Computed values

At the DFT-r2SCAN level, GaCdSbTe (No. 160) (+1.5% biaxial strain in the (0001) plane) (remark: without LO-TO splitting) shows a top zone-centre optical mode of 197 cm-1.
According to SevenNet-l3i5 (machine-learned potential), GaCoMn2 (No. 216) (+2.4% biaxial strain in the (001) plane) (remark: without LO-TO splitting) has a top zone-centre optical mode of 214 cm-1.
At the spline MEAM (force field) level, ω-Ti (+2.4% uniaxial strain along [1-100], other dimensions held) (remark: without LO-TO splitting) shows a top zone-centre optical mode of 210 cm-1.
At the DFT-PBEsol level, LiTiCu4 (F-43m) (remark: without LO-TO splitting) shows a top zone-centre optical mode of 368 cm-1.
According to DFT-r2SCAN, Sn2CdSrP4 (No. 82) (remark: without LO-TO splitting) has a top zone-centre optical mode of 350 cm-1.
At the DFT-HSE06 level, Ga4NAs2Sb (No. 121) (remark: without LO-TO splitting) shows a top zone-centre optical mode of 536 cm-1.
At the PET-MAD-S 1.6 (machine-learned potential) level, KAuCl2 (P63/mmc) (remark: without LO-TO splitting) shows a top zone-centre optical mode of 355 cm-1.
According to r²SCAN+rVV10, SnO (Pca21) (remark: without LO-TO splitting) has a top zone-centre optical mode of 534 cm-1.
According to MEAM (force field), Pt4Mo (No. 87) (-1% biaxial strain in the (001) plane) (remark: without LO-TO splitting) has a top zone-centre optical mode of 197 cm-1.
According to r²SCAN+D4, MgK2BrClI2 (No. 71) (remark: without LO-TO splitting) has a top zone-centre optical mode of 283 cm-1.
According to DFT-PBEsol, Bi2HfBa (No. 166) (-2% biaxial strain in the (0001) plane) (remark: without LO-TO splitting) has a top zone-centre optical mode of 131 cm-1.
According to DFT-PBEsol, ZnGaZr6 (No. 187) (remark: without LO-TO splitting) has a top zone-centre optical mode of 221 cm-1.
At the PET-MAD-S 1.6 (machine-learned potential) level, alpha-SnS (No. 62) (-0.75% uniaxial strain along [010]) (remark: without LO-TO splitting) shows a top zone-centre optical mode of 278 cm-1.
At the SevenNet-0 (machine-learned potential) level, GaCu6Ge (No. 187) (remark: without LO-TO splitting) shows a top zone-centre optical mode of 217 cm-1.
Experiment gives BaSi2 (orthorhombic, Pnma) a highest zone-centre phonon of 486 cm⁻¹ (film, Raman microscopy). At the DFT-PBEsol level, EuGe2-type BaSi2 (+3.6% shear strain between [0001] and [1-100]) (remark: without LO-TO splitting) shows a top zone-centre optical mode of 422 cm-1.
In experiments on unstrained InSe (gamma (layered), R3m), the highest zone-centre phonon is 227 cm⁻¹ (Raman). According to optB88-vdW, rock-salt InSe (+1.5% biaxial strain in the (001) plane) (remark: doubtful: the k-mesh, or the interpolation on it, may be too coarse; without LO-TO splitting) has a top zone-centre optical mode of 113 cm-1.
According to DFT-PBEsol, AlGa3P2Sb2 (No. 160) (-1.2% uniaxial strain along [11-20]) (remark: without LO-TO splitting) has a top zone-centre optical mode of 428 cm-1.
According to SevenNet-l3i5 (machine-learned potential), Pd2LaGeSi (No. 107) (remark: without LO-TO splitting) has a top zone-centre optical mode of 306 cm-1.
According to DFT-PBEsol, AlInS2 (No. 15) (remark: without LO-TO splitting) has a top zone-centre optical mode of 493 cm-1.
At the BLYP level, La2MgSr (No. 225) (remark: without LO-TO splitting) shows a top zone-centre optical mode of 135 cm-1.
According to DFT-PBEsol, Ag3Na3Sb2 (No. 166) (remark: without LO-TO splitting) has a top zone-centre optical mode of 224 cm-1.
At the rigid-ion Morse (force field) level, Sn2GeSiO8 (No. 12) (remark: without LO-TO splitting) shows a top zone-centre optical mode of 929 cm-1.
According to DFT-r2SCAN, AuAsO2 (No. 11) (-1.6% biaxial strain in the (001) plane) (remark: doubtful: this method may have relaxed the cell to another structure than the given one; without LO-TO splitting) has a top zone-centre optical mode of 753 cm-1.
According to EAM (force field), Al3Ti4 (No. 191) (remark: doubtful: it relaxed to a cell whose proportions differ from the given one's by over 8%; without LO-TO splitting) has a top zone-centre optical mode of 410 cm-1.